We ran r²SCAN on Ti4RuFe3 (I4/mmm) (at 2 GPa) and found that its volume is 13.1 Å^3/atom.
We ran SevenNet-l3i5 (machine-learned potential) on La2Y4Au4ZnAgIn6 (Imm2, #44) and found that its volume is 24.2 Å^3/atom.
When NiSe2 (Pbca, #61) is calculated with HSE06 (remark: doubtful: it includes the strain energy of another functional's geometry), the relative energy (pyrite phase = 0) is -0.580 meV/atom.
When Cu3Ni3Sn2 (Pm) (+1.2% biaxial strain in the (010) plane) is calculated with r²SCAN, the length of lattice vector a is 4.739 Å, the lattice constant b is 4.235 Å, the cell length c is 5.330 Å, the crystal density is 9.379 g/cc, the average nearest-neighbour interatomic distance is 2.587 Å and the shortest Cu–neighbor distance in the first coordination shell is 2.553 Å.
When COSe (R3m) (at 4 GPa) is calculated with TASK, the conduction-band effective mass is 1.34 m_e.
When Zn3HgS3Se (Amm2, #38) is calculated with Stillinger-Weber (force field), the lowest zone-center optical phonon frequency (negative if imaginary) is 66.19 cm⁻¹.
We ran PBEsol on W2MoSiC4 (P3m1) (-3% biaxial strain in the (0001) plane) and found that its electronic DOS in a window of about ±0.4 eV centered on the Fermi energy is 0.473 states/eV per atom, its E(ε) − E(0) is 26.24 meV/atom and its ⟨σ_∥⟩ (tension positive) is -12.62 GPa.
We ran r²SCAN on Rb4Ta3NbO12 (Im-3m, #229) and found that its E_form is -2.83 eV/atom.
We ran LDA on Ca2CrO4 (I4/mmm, #139) ([110]–[001] shear strain: +1.5%) and found that its total magnetic moment per atom is 0.26 μ_B/atom.
We ran r²SCAN on Nb3Au (Pm-3n) (-1.2% biaxial strain in the (001) plane) and found that its electronic DOS in a window of about ±0.2 eV centered on the Fermi energy is 1.393 states/eV per atom, its E(ε) − E(0) is 6.638 meV/atom and its ⟨σ_∥⟩ (tension positive) is -4.945 GPa.
We ran HSE12 on NbMoWReSe8 (Pmm2, #25) and found that its theoretical bandgap energy is 0.00 eV.
When SrFeRhAs2 (C2, #5) is calculated with r2SCAN-L (remark: doubtful: it includes the strain energy of another functional's geometry), the E_form is -0.67 eV/atom.
When Sr2Ir4CuSb3 (P-4m2, #115) is calculated with LDA (remark: doubtful: it includes the strain energy of another functional's geometry), the E_form is -0.41 eV/atom.
We ran rev-vdW-DF2 on InAlP2 (P-4m2) (+1% uniaxial strain along [001]) and found that its theoretical bandgap energy is 1.54 eV. Measurements on In0.5Al0.5P (zincblende random alloy, F-43m) find a smallest direct gap of 2.6 eV (film, low-temperature optical absorption).
When Cd3Zn3Se5Te (P3m1) (+1.6% biaxial strain in the (0001) plane) is calculated with PET-MAD-S 1.6 (machine-learned potential), the E(ε) − E(0) is 3.853 meV/atom and the ⟨σ_∥⟩ (tension positive) is 1.421 GPa.
We ran PBEsol on HgCdSTe (R3m, #160) ((0001)-plane biaxial strain: -2%) and found that its volume is 29.0 Å^3/atom.
When B2 MnPd (Pm-3m, #221) ((001)-plane biaxial strain: +1.2%) is calculated with PBEsol (remark: not the ground state), the total magnetic moment per atom is 2.20 μ_B/atom.
When AgCu2Sn5 (Cm, #8) is calculated with SOGGA (remark: doubtful: it includes the strain energy of another functional's geometry), the E_form is 0.02 eV/atom.
We ran PET-OMAD-S (machine-learned potential) on a sheet of Ti2SSe3 and found that its E_form is -1.18 eV/atom.
When BaAl2TiO6 (R-3, #148) is calculated with LDA (VWN), the theoretical bandgap energy is 3.22 eV.
When Ge3Si4C3 (R3m) is calculated with PBEsol, the volume is 14.2 Å^3/atom.
We ran r²SCAN on ScAu6Bi (P4/mmm, #123) and found that its electronic DOS in a window of about ±0.2 eV centered on the Fermi energy is 0.425 states/eV per atom.
We ran r²SCAN on Rb5CuAs2 (R-3m, #166) and found that its E_form is -0.42 eV/atom.
We ran MACE-MPA-0 (machine-learned potential) on Ru3RhCo3 (R3m, #160) and found that its incompressibility is 254 GPa.
When KLuTe2 (R-3m) is calculated with r²SCAN, the incompressibility is 32 GPa.
When HfTiRhAg3 (P4mm, #99) is calculated with PBEsol+DMFT, the maximum long-time d-shell magnetic moment in the paramagnetic phase is 0.562 Bohr magnetons, the maximum short-time (τ = 0) d-shell moment is 1.722 Bohr magnetons and the ratio of the quasiparticle effective mass to the band mass is 1.546.
When Ti5NbCo6 (Immm) is calculated with BLYP, the E_form is -0.36 eV/atom.
We ran SevenNet-0+D3(BJ) (machine-learned potential) on WMo3S6Se2 (Imm2, #44) and found that its Hill-averaged shear modulus G_H is 26.73 GPa, its E_VRH is 69.46 GPa and its ν (Hill average) is 0.299.
When Hf3CdC2 (P63/mmc, #194) is calculated with PET-MAD-S 1.6 (machine-learned potential), the E_form is -0.84 eV/atom.
We ran r²SCAN on ScNb2In3 (Cmmm, #65) and found that its theoretical bandgap energy is 0.00 eV.
We ran vdW-DF2 on Sn3Bi6SbAs2 (C2/m, #12) and found that its volume is 34.7 Å^3/atom.
When Co8Rh3 (C2/m, #12) is calculated with BEEF-vdW (remark: doubtful: it includes the strain energy of another functional's geometry), the E_form is 0.08 eV/atom.